A15 Ti3Au; DFT (r2SCAN); cell volume per atom: 16.4 Å³/atom; vs experiment: volume = 16.54 Å³/atom (diffraction)
hexagonal TiCuAl (P63/mmc, No. 194); EAM (force field) (remark: doubtful: it relaxed to a cell whose proportions differ from the given one's by over 8%); cell volume per atom: 15.8 Å³/atom
tetragonal ZrTiAg (I4mm, No. 107), -2% axial strain in the [100] direction; hybrid DFT (HSE06); cell volume per atom: 19.1 Å³/atom
orthorhombic Sc3Pt2Al (Immm, No. 71); hybrid DFT (HSE06); cell volume per atom: 19.0 Å³/atom
BaZnSbH (P3m1); DFT (r2SCAN); cell volume per atom: 23.6 Å³/atom
orthorhombic Al5PAsSb3 (Imm2, No. 44), pressure: 1 GPa; MS0; cell volume per atom: 26.0 Å³/atom
ilmenite cadmium metastannate (R-3, No. 148); hybrid DFT (HSE06); cell volume per atom: 13.0 Å³/atom
orthorhombic Au3Ag4 (Immm, No. 71); SOGGA; cell volume per atom: 16.5 Å³/atom
trigonal Ga3Al3P2As4 (P3m1, No. 156); optPBE-vdW; cell volume per atom: 22.9 Å³/atom
rhombohedral RbSnP (R3m, No. 160); PET-MAD-S 1.6 (machine-learned potential); cell volume per atom: 31.5 Å³/atom
α′-CoFe; hybrid DFT (HSE06); cell volume per atom: 11.8 Å³/atom; vs experiment: volume = 11.66 Å³/atom (diffraction)
MgLaZnIn2 (I4mm); hybrid DFT (HSE06); cell volume per atom: 24.5 Å³/atom
tetragonal ordered Sr0.25Ba0.75S (P4/mmm, No. 123); SCAN; cell volume per atom: 31.7 Å³/atom
tetragonal SrAgZnGa2 (I-4m2, No. 119); PET-OMAD-S (machine-learned potential); cell volume per atom: 20.5 Å³/atom
cubic NaLiSe (F-43m, No. 216); PET-OMAD-S+D3(BJ) (machine-learned potential); cell volume per atom: 20.9 Å³/atom
VMo5Ge2 (P-4m2); MS-B86bl; cell volume per atom: 14.7 Å³/atom